How well do first-principles methods describe Eu2CdAs2 (Cmc21)?

### Volume
| source | value | notes |
|---|---|---|
| r2SCAN+rVV10 | 26.63 Å³/atom | calculated |
| PBE+U | 28.69 Å³/atom | calculated |
| r2SCAN | 27.28 Å³/atom | calculated |
| measured | 28.06 Å³/atom | 150 K, diffraction |